First-principles data

According to LDA+U, trirutile Ta2NiO6 has a magnetic moment per atom of 0.22 μB/atom.
According to r2SCAN+rVV10, Ni2PdHf3 (space group P4/mmm, tetragonal) has a calculated bandgap of 0.00 eV.
At the HSE level, MoV2O8 (space group C2/m, monoclinic) (at 4 GPa) shows a calculated bandgap of 0.90 eV.
According to HSE, CrAgTeF2 (space group P4/mmm, tetragonal) (spins parallel) has a maximum local spin moment of 3.349 μ_B.
According to LDA, Mn2S3 (space group R-3c, rhombohedral) (at 6 GPa) has a mean density of states in a window of roughly ±0.2 eV centred on EF of 0.765 states/eV per atom and a maximum local spin moment of 1.496 μ_B.
At the r²SCAN level, GaNbO4 (space group Cmmm) shows a K0 of 213 GPa.
At the PET-OMat-S (machine-learned potential) level, Al2Zr6PN (space group C2/m, monoclinic) shows a lowest q = 0 optical phonon frequency ν_opt (minus sign if imaginary) of 90.59 cm-1.
According to r²SCAN, YbLaH2O4 (space group Pm, monoclinic) (-1.6% biaxial strain in the (100) plane) has a photon energy at which the absorption coefficient reaches 10 μm⁻¹ of 5.465 eV, a reflectance at 589 nm of 10.26 %, a refractive index at 589 nm of 1.943, an extinction coefficient at 589 nm of 0.000, a refractive index at 193 nm of 2.502 and an extinction coefficient at 193 nm of 0.590.
At the vdW-DF3-opt2 level, TiS (space group P-6m2, hexagonal) shows a mean density of states in a window of roughly ±0.2 eV centred on EF of 0.192 states/eV per atom and a Fermi-surface average of vF of 2.231 10⁵ m/s.
At the LAK level, W3S4Se2 (space group P3m1, trigonal) (remark: doubtful: it includes the strain energy of another functional's geometry) shows an E_f of -0.73 eV per atom.
According to LDA, IrSr2 (space group Fm-3m, cubic) has a mean atomic volume of 28.9 Å3/atom.
According to MS0, CsCl-type AuTi has a mean density of states in a window of roughly ±0.2 eV centred on EF of 0.682 states/eV per atom, a Fermi-surface average of vF of 4.059 10⁵ m/s, a spin polarization around the Fermi energy of 12.87 % and a maximum local spin moment of 0.820 μ_B. In experiments on AuTi (orthorhombic Pmma), the ordered moment is 0.15 μB (for Ti, neutron diffraction).
According to BEEF-vdW, SnCdCu2Te4 (space group I-42m, tetragonal) (-2.4% biaxial strain in the (110) plane) has a ΔE vs. the undeformed cell of 8.297 meV per atom and an average in-plane stress (σxx + σyy)/2 (tensile > 0) of -1.742 GPa.
At the MACE-MPA-0 (machine-learned potential) level, Ag2TiS2Te (space group Cmc21) shows a G_Hill of 11.43 GPa, an E_VRH of 30.73 GPa, a Poisson's ratio (Voigt–Reuss–Hill average) of 0.345, a vL (polycrystal) of 3.177 km s⁻¹, an aggregate shear-wave velocity VS of 1.546 km s⁻¹ and a Debye temperature from elastic constants of 173.8 K.
According to SevenNet-l3i5 (machine-learned potential), HfZr3N4 (space group C2/m) (-0.75% uniaxial strain along [100]) has a ΔE vs. the undeformed cell of 0.542 meV per atom and a σ (uniaxial, tension positive) of -1.911 GPa.
At the LDA level, Mo4V5CrCo2 (space group C2/m) (remark: doubtful: it includes the strain energy of another functional's geometry) shows an E_f of 0.00 eV per atom.
According to LDA, Al2Ir2FeMnTi2 (space group P-4m2, tetragonal) has a mean atomic volume of 12.8 Å3/atom.
According to r²SCAN, Al4Cu2Rh (space group Cmmm, orthorhombic) (+2% biaxial strain in the (001) plane) has a longest Cu bond length in the first coordination shell of 3.106 Å and an out-of-plane strain ε⊥ for the (001) orientation of -1.446 %.
At the r2SCAN+rVV10 level, Sn2HgCdAg4S4Se4 (space group P1, triclinic) shows a calculated minimum vertical band gap of 0.211 eV.
At the vdW-DF-cx level, Ni6TaSi (space group P4/mmm, tetragonal) shows a mean density of states in a window of roughly ±0.2 eV centred on EF of 0.515 states/eV per atom.
At the M06-SX level, MnPdSeS3 (space group Cm) (+1.6% uniaxial strain along [010], other dimensions held) shows a maximum local spin moment of 3.780 μ_B.
According to r²SCAN, TaPt6Ge (space group P4/mmm) has a crystallographic density Dx of 19.07 g/cc, an average nearest-neighbor distance of 2.771 Å, a unit-cell edge length a of 3.951 Å, a lattice parameter c of 7.945 Å and a mean distance between the germanium site and the 12 closest atoms of 2.825 Å.
According to GGA-PBEsol, Al2Ge2O7 (space group P4_32_12, tetragonal) has a mean atomic volume of 10.6 Å3/atom. In experiments on Al2Ge2O7 (C2/c), the volume is 11.39 Å³/atom (diffraction).
According to LDA, Al7Cu4Co (space group Cmm2, orthorhombic) (at 16 GPa) has a mean atomic volume of 12.1 Å3/atom.